When GaAl$_2$N$_3$ [P6$_3$mc, No. 186] (+1% biaxial strain in the (0001) plane) is calculated with r²SCAN, the volume per atom is 11 Å3/atom.

We ran MACE-MPA-0 (machine-learned potential) on TaMnIrAl [F$\bar{4}$3m, No. 216] (+1.5% uniaxial strain along [111]) and found that its volume per atom is 14 Å3/atom.

When WV [Fd-3m] is calculated with MS-B86bl, the volume per atom is 15 Å3/atom.

When Al$_2$Ni$_3$As [R$\bar{3}$m, No. 166] is calculated with optB88-vdW, the volume per atom is 13 Å3/atom.

When Ti$_3$Pt$_3$PbSi$_2$ [Imm2, No. 44] is calculated with BEEF-vdW, the volume per atom is 19 Å3/atom.

We ran HSE06 on Ba$_2$GaSbO$_6$ [Fm$\bar{3}$m, No. 225] and found that its volume per atom is 13 Å3/atom.

We ran r²SCAN+SOC on Ca$_3$BN$_3$ [P4/mmm, No. 123] and found that its volume per atom is 15 Å3/atom. When Ca3BN3 (P4/mmm) is measured, the volume is 14.78 Å³/atom (diffraction).

When ScPO4 [P21/c] is calculated with LDA, the volume per atom is 9 Å3/atom. When ScPO4 (I41/amd) is measured, the volume is 10.43 Å³/atom (diffraction).

When ilmenite-type LiNbO$_3$ is calculated with PET-OMat-S (machine-learned potential), the volume per atom is 12 Å3/atom. Experimentally, LiNbO3 (R-3) has a volume of 11.26 Å³/atom (diffraction).

We ran AM05+SOC on CaScSb [P4/nmm] and found that its volume per atom is 27 Å3/atom.

We ran HSE06 on ordered GaAs$_{0.5}$Sb$_{0.5}$ [P3m1, No. 156] and found that its volume per atom is 26 Å3/atom.

When HfV$_3$O$_8$ [Immm, No. 71] is calculated with HSE06, the volume per atom is 10 Å3/atom.

When NaIn3P2Te2 [P-4m2] is calculated with HISS+SOC, the volume per atom is 31 Å3/atom.

We ran SCAN on HfInSe [P4/nmm, No. 129] and found that its volume per atom is 21 Å3/atom.

We ran SCAN+rVV10 on CdZn$_2$SeTe$_2$ [P2, No. 3] (+1.2% uniaxial strain along [010]) and found that its volume per atom is 25 Å3/atom.

When YTiBr6 [R3] is calculated with r²SCAN+D3(BJ), the volume per atom is 31 Å3/atom.